Within HSE06+D3, InGa3Te10 (space group Cm) is found to have a calculated density of 5.658 g/cm³, a nearest-neighbor distance averaged over all atoms of 2.686 angstrom, a lattice parameter along the a axis of 16.37 angstrom, a lattice parameter b of 4.185 angstrom, a c-axis length of 13.71 angstrom and a conventional-cell β of 91.16 °.

Within rSCAN, a Si atom occupying a Ge lattice site in A15 Cr3Ge (on 1 of 8 sublattice sites) is found to have a density of electronic states g(E) within roughly 0.4 eV on either side of the Fermi level of 0.721 states/eV per atom.

Co5Cu2 (space group P3m1) was studied in WC (remark: doubtful: it includes the strain energy of another functional's geometry), where its enthalpy of formation equals 0.06 eV/atom.

Within HSE06, the (110) surface of BaPdTe (space group I41md) (11.4 Å film) is found to have an electron affinity χ of 2.62 eV.

N substituting for O in Ra2ScPtO6 (space group Fm-3m) (1 in 24) was studied in HSE06 (remark: doubtful: the cells may be in different spin or electronic states, so their differences needn't come from the stated change), where its density of electronic states g(E) within roughly 0.4 eV on either side of the Fermi level equals 0.407 states/eV per atom.

Within EAM (force field), CoNi3 (space group R-3m) (remark: without LO-TO splitting) is found to have a highest-frequency Γ mode without LO–TO splitting of 320 cm⁻¹.

The (10-10) surface plane of HgZnO2 (space group R-3m) (film 5.5 angstroms in thickness) was studied in HSE03, where its electron affinity χ equals 4.80 eV.

The (010) surface plane of NiCu2Al2 (space group Cm) (film 3.5 angstroms in thickness) was studied in optB86b-vdW (remark: doubtful), where its density of electronic states g(E) within roughly 0.2 eV on either side of the Fermi level equals 0.358 states/eV per atom.

Within r²SCAN+SOC, the neutral C vacancy (next to 2 Mo, 3 Ti and 1 W) in WTi3Mo2C6 (space group C2/m) (36-atom supercell, referenced to the pure elements) (remark: doubtful: it includes the strain energy of another functional's geometry) is found to have an energy of formation of -0.04 eV.

Within HSE06, the (100) surface plane of LuCuO3 (space group Pnma) (film 12.2 angstroms in thickness) is found to have a theoretical VBM–CBM gap of 1.75 eV.

ZrNiPt7 (space group Fmm2) was studied in r2SCAN, where its enthalpy of formation equals -0.53 eV/atom.

A Hg atom occupying an Al lattice site (next to 6 Al and 6 Ti) in r-TiAl2 (on 1 of 16 sublattice sites) was studied in r2SCAN, where its density of electronic states g(E) within roughly 0.4 eV on either side of the Fermi level equals 0.427 states/eV per atom.

Within HISS, the neutral S vacancy (1-fold site) in AlPS4 (space group C2/m) (supercell of 48 atoms) is found to have a theoretical widest band gap in the vicinity of the Fermi level of 3.101 eV and a theoretical energy separation between the highest filled and lowest empty states of 3.101 eV.

Within mBEEF, Hf2NiSi2 (space group P4/mbm) is found to have a density of electronic states g(E) within roughly 0.2 eV on either side of the Fermi level of 0.370 states/eV per atom.

A neutral Pt antisite on the Mg site in MgScPtCu (space group F-43m) (32-atom supercell, referenced to the pure elements) was studied in r²SCAN+D3(BJ), where its energy of formation equals 0.03 eV.

The (001) surface plane of BaY3Ru (space group Pmma) (film 13.3 angstroms in thickness) was studied in PBEsol, where its specific surface energy equals 0.63 J/m^2.

The neutral Sb vacancy (7-fold site) in Ba7Sb4O (space group C2/m) (supercell of 36 atoms) was studied in r2SCAN, where its total spin magnetic moment of the cell equals 1 μ_B and its largest local magnetic moment (spin contribution) equals 0.051 μ_B.

Within r²SCAN+rVV10+SOC, the (101) surface plane of PtAu4Cu5 (space group P4/mmm) (film 11.0 angstroms in thickness) (remark: doubtful) is found to have a density of electronic states g(E) within roughly 0.2 eV on either side of the Fermi level of 0.398 states/eV per atom.

Within LDA, the (11-20) surface plane of Ga4NP2As (space group P3m1) (film 9.3 angstroms in thickness) (remark: doubtful: it includes the strain energy of another functional's geometry) is found to have a specific surface energy of 0.44 J/m^2.

In experiments on UO2Cl2 (Pnma), the volume is 20.99 Å³/atom (diffraction). UO2Cl2 (space group R-3m) was studied in MACE-MPA-0+D3(BJ) (machine-learned potential), where its atomic volume equals 20.6 Å³ per atom.

The (10-10) surface plane of Ca2Mg3Ag (space group P63/mmc) (film 10.5 angstroms in thickness) was studied in HSE06, where its theoretical VBM–CBM gap equals 0.00 eV.

Within r2SCAN, a slab model of the (100) surface of Ta2WMn (slab thickness ca. 9 Å, Miller indices {110} in the underlying cubic lattice, Cu substitution at the outermost Mn positions) is found to have an E_vac − E_F of 4.66 eV.

Within LDA, a Si atom occupying a Bi lattice site in rhombohedral Bi2Te3 (space group R-3m) (on 1 of 14 sublattice sites) is found to have a theoretical energy separation between the highest filled and lowest empty states of 0.000 eV.

The neutral Pd vacancy in Ti4Nb3Pd (space group Pmmm) (32-atom supercell, referenced to the pure elements) was studied in BEEF-vdW (remark: doubtful: it includes the strain energy of another functional's geometry), where its energy of formation equals 3.01 eV.

Within optPBE-vdW, a neutral Mg interstitial in RbMgIrCl6 (space group P312) (27-atom supercell, referenced to the pure elements) (remark: doubtful: it includes the strain energy of another functional's geometry) is found to have an energy of formation of -0.76 eV.

Within PBEsol, a two-dimensional (2D) nanosheet of HfSTe (space group P2/m) (2-layer-thick film) is found to have an E_vac − E_F of 5.05 eV.

Within HSE06, a Cl atom occupying an O lattice site in Cs3MoO3F3 (space group R3) (on 1 of 9 sublattice sites) is found to have a lattice parameter along the a axis of 6.803 angstrom, a c-axis length of 16.87 angstrom, a mean distance between the dopant and the closest atom of 2.499 angstrom and a relative change in mean atomic volume of 4.162 %.

Within HSE06, the neutral In vacancy (14-fold site) in CaPd6In6 (space group C2/m) (supercell of 26 atoms) is found to have a density of electronic states g(E) within roughly 0.4 eV on either side of the Fermi level of 0.384 states/eV per atom.

The (0001) surface plane of rhombohedral SmOF (film 12.8 angstroms in thickness) was studied in r²SCAN+SOC, where its density of electronic states g(E) within roughly 0.2 eV on either side of the Fermi level equals 0.895 states/eV per atom, its largest local magnetic moment (spin contribution) equals 4.816 μ_B and its largest single-atom μ_orb (magnitude) equals 0.705 μ_B.

Within optB88-vdW, the neutral Hf vacancy in HfZr4Ag (space group P4/mmm) (supercell of 24 atoms) is found to have a density of electronic states g(E) within roughly 0.4 eV on either side of the Fermi level of 1.134 states/eV per atom.

Within PBEsol, RhCo (space group P2/m) is found to have a density of electronic states g(E) within roughly 0.2 eV on either side of the Fermi level of 1.513 states/eV per atom, a spin polarization around the Fermi energy of -9.86 % and a largest local magnetic moment (spin contribution) of 1.631 μ_B.

Mg2HfZrRh2Ga2 (space group P-4m2) was studied in r2SCAN, where its density of electronic states g(E) within roughly 0.4 eV on either side of the Fermi level equals 0.418 states/eV per atom and its alloy formation enthalpy from the F-43m parent compounds MgHfRhGa and MgZrRhGa equals -0.756 meV atom⁻¹.